First-principles data

* CaMg2Pb (space group P4/mmm), on the lattice of SrMg2Pb: GGA-PBEsol calculated E_g 0.00 eV
* Ir2Si (space group P6_3/mmc), at the lattice parameters of Ni2Si: DFT-LDA calculated E_g 0.00 eV
* cubic diamond (C), +0.5% isotropic strain within the (111) plane: PET-OMat-S (machine-learned potential) strain-induced change in total energy 1.040 meV atom⁻¹, average in-plane stress (tensile positive) 5.828 GPa
* PbSi4C3Ge2 (space group R3m), at 6 GPa: r2SCAN+rVV10 electronic DOS in a window of about ±0.2 eV centered on the Fermi energy 0.153 states/eV per atom
* LaPb3 (space group Pm-3m): GGA-PBEsol formation enthalpy -0.49 eV per atom; vs observed: formation enthalpy = -0.5941 eV/atom (300 K, direct isoperibol calorimetry)
* ordered Hf0.5Zr0.5O2 (space group Pc), uniaxial strain ε = +2% along [010]: GW (G₀W₀@PBE) calculated E_g 5.38 eV
* SrPbPI (space group Pmm2): GGA-PBE formation enthalpy -0.70 eV per atom
* R8 Ge: GGA-PBEsol atomic volume 20.6 Å^3/atom; vs observed: Ge (Fd-3m): volume = 22.64 Å³/atom (298 K, diffraction)
* Ta4BC (space group I422), strained +6.75% in shear between [001] and [100]: r²SCAN ⟨d_NN⟩ 2.382 Å, shortest C–neighbor distance in the first coordination shell 2.381 Å, longest C–neighbour distance in the first coordination sphere 2.506 Å
* ordered RbGeBr1.5I1.5 (space group Cm), at the lattice parameters of Cs2Ge2Br3I3: PBE+D3(BJ) calculated E_g 0.54 eV
* cubic LaGaO3: HSE calculated direct gap E_g,dir 4.966 eV; vs observed: LaGaO3 (Pnma): band gap = 4.4 eV
* NbWCN (space group Pmm2): GGA-PBEsol (remark: without LO-TO splitting) highest optical phonon frequency at Γ 670 cm⁻¹
* TiTaNbNi9 (space group P4mm): MACE-MPA-0 (machine-learned potential) atomic volume 12.3 Å^3/atom
* zinc-blende SiGe (space group F-43m): GGA-PBEsol energy per atom referenced to the I212121 atomic arrangement 10.78 meV atom⁻¹
* rock salt TlI: GGA-PBEsol bulk elastic modulus 18 GPa; vs observed: TlI (Cmcm): bulk modulus = 17.1 GPa
* K2PO3F (space group Pnma), [100] axis strained by +2.4%, remaining dimensions unchanged: HSE06@PBE calculated direct gap E_g,dir 6.354 eV
* Zn2STe (space group P3m1), -1.5% biaxial strain in the (11-20) plane: GGA-PBEsol (remark: without LO-TO splitting) highest optical phonon frequency at Γ 308 cm⁻¹
* zinc-blende GaAs (space group F-43m), +2% uniaxial strain along [111]: GFN1-xTB (tight binding) lowest optical phonon frequency at Γ (imaginary shown as negative) 202.0 cm⁻¹
* PdPt2NiSi4 (space group Pm), at a pressure of 2 GPa: DFT-LDA atomic volume 13.7 Å^3/atom
* ordered CsSn0.5Ge0.5I3 (space group P4/mmm): WC (remark: doubtful: it includes the strain energy of another functional's geometry) formation enthalpy -1.21 eV per atom
* SiPBr (space group Ima2): PBE+D3(BJ) lowest optical phonon frequency at Γ (imaginary shown as negative) 79.70 cm⁻¹
* D03 Cu3Al: GGA-PBE (remark: doubtful) bulk elastic modulus 131 GPa
* CoPd3Ni2Si3 (space group I-4m2): SevenNet-l3i5 (machine-learned potential) lowest optical phonon frequency at Γ (imaginary shown as negative) -46.34 cm⁻¹
* GeBi2Te4, 2D sheet, uniaxial strain ε_yy = +0.5%, y in-plane and ⊥ shortest lattice vector: PET-OMAD-S (machine-learned potential) strain-induced change in total energy 0.090 meV atom⁻¹, uniaxial membrane stress (negative in compression) 0.253 N/m